DFT results

compound; symmetry; case; experiment; theory; remark; result
RuLaBa2O6; R-3; -; RuLaBa2O6 (P-1): ordered moment 1.96 μB (powder, for Ru, neutron diffraction); DFT-HSE06; not the ground state; "calculated largest energy gap near the Fermi level 2.230 eV; calculated occupied-unoccupied gap 2.230 eV; highest spin moment of any atom 1.884 μB"
VZrO4; C2/m; -; -; DFT-HSE06; -; "calculated largest energy gap near the Fermi level 3.040 eV; calculated occupied-unoccupied gap 3.040 eV; highest spin moment of any atom 0.792 μB"
tetragonal WO3; P4/ncc; cadmium replacing tungsten (Cd_W), 1-in-8 replacement; undoped WO3 (P21/c): band gap 2.7 eV (indirect); EV93; -; "calculated largest energy gap near the Fermi level 1.915 eV; calculated occupied-unoccupied gap 0.000 eV"
SnMgRbCs; Amm2; antimony replacing tin (Sb_Sn) (site 1 of 2), 1-in-8 replacement; -; DFT-HSE06; -; "calculated largest energy gap near the Fermi level 0.207 eV; highest spin moment of any atom 0.043 μB"
AgYBaS2Se; Cmcm; bromine replacing selenium (Br_Se), 1-in-6 replacement; -; DFT-PBEsol; -; "calculated largest energy gap near the Fermi level 1.434 eV; calculated occupied-unoccupied gap 0.000 eV"
Zn2HgCd3S6; P3m1; indium replacing cadmium (In_Cd) (site 1 of 3), 1-in-12 replacement; -; TM; -; "calculated largest energy gap near the Fermi level 0.652 eV; calculated occupied-unoccupied gap 0.000 eV"
AlAgSiSe4; I-4; -; -; HISS; -; "calculated largest energy gap near the Fermi level 3.360 eV; calculated occupied-unoccupied gap 3.360 eV"
In2BaTe4; Cccm; bismuth replacing tellurium (Bi_Te) (site 1 of 2), 1-in-16 replacement; -; DFT-HSE06; -; "calculated largest energy gap near the Fermi level 0.909 eV; calculated occupied-unoccupied gap 0.909 eV; net spin magnetisation per cell 1 μB; highest spin moment of any atom 0.403 μB"
LiH2OCl; Pmma; P substituting for O, 1 in 8; -; DFT-HSE06; doubtful; calculated largest energy gap near the Fermi level 2.739 eV
YFBr2; -; neutral bromine vacancy (V_Br) in a sheet, 36-atom host supercell; -; HSE12s; -; "calculated largest energy gap near the Fermi level 4.372 eV; calculated occupied-unoccupied gap 0.651 eV; net spin magnetisation per cell 1 μB; highest spin moment of any atom 0.383 μB"
cotunnite HfO2; -; gold replacing hafnium (Au_Hf), 1-in-8 replacement; HfO2 (phase not stated): band gap 6.0 eV (gate dielectric); DD-RSH-CAM; doubtful; calculated largest energy gap near the Fermi level 2.682 eV
ordered Cd0.8Hg0.2S0.8Se0.2; Cm; neutral sulfur vacancy (V_S) (site 2 of 4), 30-atom host supercell; -; DFT-r2SCAN; -; "calculated largest energy gap near the Fermi level 1.008 eV; calculated occupied-unoccupied gap 1.008 eV"
ordered Mg0.375Cd0.25Zn0.375S; Pm; -; -; r²SCAN0; -; "calculated largest energy gap near the Fermi level 3.986 eV; calculated occupied-unoccupied gap 3.986 eV"
Sr4CaTe5; I4/mmm; neutral Te vacancy (next to 6 Sr), 30-atom cell; -; DFT-HSE06; -; "calculated largest energy gap near the Fermi level 1.533 eV; calculated occupied-unoccupied gap 0.515 eV; net spin magnetisation per cell 0.000 μB; highest spin moment of any atom 0.000 μB"
Rb2Ti6O13; C2/m; neutral O vacancy (site 6 of 7), 42-atom cell; -; DFT-HSE06; -; "calculated largest energy gap near the Fermi level 2.730 eV; calculated occupied-unoccupied gap 1.554 eV"
ordered Mg0.4Cd0.6Se0.6Te0.4; Cm; neutral tellurium-on-selenium antisite (Te_Se) (site 3 of 3), 30-atom host supercell; -; TASK; -; "calculated largest energy gap near the Fermi level 1.784 eV; calculated occupied-unoccupied gap 1.784 eV"